First-principles data

Crystal & Space group & Case & Theory & Result & lab value \\
\hline
tetragonal CoNi₂Cu & #139 & - & DFT-PBEsol & unit cell dimension a 3.490 Å; lattice parameter c 6.959 Å; mass density 9.399 g/cm³; mean nearest-neighbour distance 2.464 Å; min. internuclear distance 2.464 Å & - \\
rhombohedral V₃Mo₄ & #148 & W_Mo (next to 2 Mo and 6 V), on 1 of 16 sublattice sites & DFT (r2SCAN) & unit cell dimension a 11.50 Å; lattice parameter c 5.323 Å; average bond length at the dopant site (8 nearest neighbors) 2.672 Å; ΔV_atom/V_atom 0.075 % & - \\
orthorhombic Cu₂CaSiTe₄ & #42 & - & hybrid DFT (HSE06) & unit cell dimension a 9.287 Å; b 9.287 Å; lattice parameter c 11.06 Å; mass density 4.913 g/cm³; mean nearest-neighbour distance 2.618 Å; Ca–neighbour distance averaged over the 4 closest atoms 3.077 Å & - \\
monoclinic Pt₂SSe₂Te & #6 & - & r2SCAN+D3(BJ) & unit cell dimension a 5.213 Å; b 3.767 Å; lattice parameter c 13.03 Å & - \\
trigonal Cd₄Zn₂Se₃Te₃ & #156 & Hg_Cd (site 4 of 4), on 1 of 12 sublattice sites & DFT (r2SCAN) & unit cell dimension a 4.375 Å; lattice parameter c 21.60 Å; average bond length at the dopant site (4 nearest neighbors) 2.732 Å; ΔV_atom/V_atom 0.118 % & - \\
thortveitite-type Sc₂Ge₂O₇ & - & Pb_Sc, dopant: Pb, 12.5% & DFT (r2SCAN) & unit cell dimension a 6.635 Å; b 8.718 Å; lattice parameter c 4.917 Å; average bond length at the dopant site (6 nearest neighbors) 2.395 Å; ΔV_atom/V_atom 1.270 % & - \\
orthorhombic Si₄C₃Ge & #31 & P_C (site 1 of 3), on 1 of 12 sublattice sites & DFT (r2SCAN) & unit cell dimension a 3.298 Å; b 5.780 Å; lattice parameter c 10.94 Å; average bond length at the dopant site (4 nearest neighbors) 2.204 Å; ΔV_atom/V_atom 4.115 % & - \\
cubic Mg₂C & #225 & - & DFT (r2SCAN) & unit cell dimension a 5.422 Å & - \\
tetragonal ZrV₂B₂ & #139 & Nb_V, on 1 of 10 sublattice sites & DFT (r2SCAN) & unit cell dimension a 3.440 Å; lattice parameter c 10.03 Å; average bond length at the dopant site (8 nearest neighbors) 2.453 Å; ΔV_atom/V_atom 1.957 % & - \\
cubic perovskite SrSiO₃ & - & Mo_Si, on 1 of 8 sublattice sites & DFT (r2SCAN) & unit cell dimension a 3.707 Å; average bond length at the dopant site (6 nearest neighbors) 1.996 Å; ΔV_atom/V_atom 4.089 % & - \\
rhombohedral Cr₂TaNbC₄ & #166 & - & DFT (r2SCAN) & unit cell dimension a 3.116 Å; lattice parameter c 29.09 Å; mass density 8.672 g/cm³; mean nearest-neighbour distance 2.151 Å; min. internuclear distance 2.126 Å & - \\
tetragonal Ca₂CoNaN & #123 & - & DFT (r2SCAN) & unit cell dimension a 5.181 Å; lattice parameter c 3.589 Å; mass density 3.035 g/cm³; mean nearest-neighbour distance 2.384 Å; Ca–neighbour distance averaged over the 2 closest atoms 2.591 Å & - \\
HfSn3O8 & Cm & - & hybrid DFT (HSE06) & unit cell dimension a 15.16 Å; b 3.191 Å; lattice parameter c 10.67 Å & - \\
tetragonal Sr₂AuAg₃Al₄ & #115 & - & DFT (r2SCAN) & unit cell dimension a 4.477 Å; lattice parameter c 10.88 Å & - \\
triclinic In₃Ga₅P₂As₆ & #1 & - & DFT (r2SCAN) & unit cell dimension a 4.080 Å; b 9.146 Å; lattice parameter c 10.83 Å & - \\
TiAl3 & I4/mmm & Mg substituting for Ti (site 1 of 2), 25% Mg & DFT (r2SCAN) & unit cell dimension a 3.874 Å; lattice parameter c 34.15 Å; average bond length at the dopant site (12 nearest neighbors) 2.881 Å; ΔV_atom/V_atom 2.762 % & - \\
hexagonal InGaO₃ & - & - & hybrid DFT (HSE06) & unit cell dimension a 3.320 Å; lattice parameter c 12.06 Å & a = 3.31, c = 12.039 Å (database record of J. Inorg. Nucl. Chem. 30) \\
hexagonal Ta₄InC₃ & #194 & Pb_In, dopant: Pb, 16.7% & DFT (r2SCAN) & unit cell dimension a 3.154 Å; lattice parameter c 24.89 Å; average bond length at the dopant site (12 nearest neighbors) 3.107 Å; ΔV_atom/V_atom 0.358 % & - \\
orthorhombic ordered Zr₂.₅Ti₂.₅Ge₃ & #38 & - & DFT (r2SCAN) & unit cell dimension a 5.361 Å; b 13.46 Å; lattice parameter c 7.890 Å & - \\
Rb3AuSn4 & Pmmn & - & DFT (r2SCAN) & unit cell dimension a 7.261 Å; b 13.22 Å; lattice parameter c 6.617 Å & - \\
tetragonal V₃FePt₁₂ & #123 & Au_Pt (site 2 of 5), dopant: Au, 8.33% & DFT-PBEsol & unit cell dimension a 3.879 Å; lattice parameter c 15.50 Å; average bond length at the dopant site (12 nearest neighbors) 2.765 Å; ΔV_atom/V_atom 0.885 % & - \\
trigonal SnPtS₂Te₂ & #156 & - & r2SCAN+D3(BJ) & unit cell dimension a 3.833 Å; lattice parameter c 11.92 Å & - \\
rhombohedral Y₈PSe₄S₃ & #166 & - & DFT (r2SCAN) & unit cell dimension a 7.968 Å; lattice parameter c 19.90 Å & - \\
D022 NbPd₃ & #139 & Zn_Pd (site 2 of 2), on 1 of 27 sublattice sites & DFT (r2SCAN) & unit cell dimension a 3.883 Å; lattice parameter c 8.095 Å; average bond length at the dopant site (12 nearest neighbors) 2.773 Å; ΔV_atom/V_atom -0.080 % & - \\